First-principles data

compound, symmetry, experimental value, theory, cell volume per atom [Å3/atom]
NaHfS2, "R-3m, rhombohedral", -, DFT-r2SCAN, 19.4
RbMg2InCl6, "P63/mmc, hexagonal", -, HSE06+D3, 24.9
K4LiBi2, "R-3m, rhombohedral", -, DFT-PBE, 40.6
Zr4RhCu, "P4/mcc, tetragonal", -, DFT-r2SCAN, 19.5
CdTlAs, "P4/nmm, tetragonal", -, DFT-PBE, 27.4
KLa2PaO6, "P63/mmc, hexagonal", -, DFT-r2SCAN, 16.2
Sb2As2Se5I2, "C2, monoclinic", -, r2SCAN+rVV10, 30.9
Ba3Ca3HgSn2, "P-62m, hexagonal", -, DFT-PBE, 38.5
ScMg6, "R-3m, rhombohedral", -, DFT-r2SCAN, 22.7
yttrium platinum antimonide, "P63mc, hexagonal", YPtSb (F-43m): volume 23.05 Å³/atom (diffraction), DFT-r2SCAN, 22.5
In2SbP, "R3m, rhombohedral", -, rev-vdW-DF2, 30.7
K3InSiS4, "P21, monoclinic", -, DFT-r2SCAN, 28.9
barium oxide, "R3m, rhombohedral", -, DFT-r2SCAN, 21.2
Sc2SCl2, P-3m1, -, DFT-PBEsol, 21.2
Nb4CoGe3, I4/mcm, -, DFT-r2SCAN, 15.7
Nb6V7, "R-3m, rhombohedral", -, DFT-PBE, 15.9